Calculated properties

PBE+D3 gives cubic antimony trioxide (Sb₂O₃) (Fd-3m) a length of lattice vector a of 11.113 Å. As measured, it has a = 11.06 Å (senarmontite).
r²SCAN+D3 predicts that SiS2-type beryllium chloride has a mean atomic volume of 22 Å^3/atom. In the lab, it shows a volume of 22.58 Å³/atom (diffraction).
optB86b-vdW gives phenakite (beryllium silicate) a calculated energy band gap of 5.9 eV. As measured, it has a band gap of 8.5 eV (single crystal, 300 K, estimate from VUV reflection and luminescence excitation spectra).
HSEsol predicts that CrB-type NbB (Cmcm) has an E_form of -1.0 eV/atom.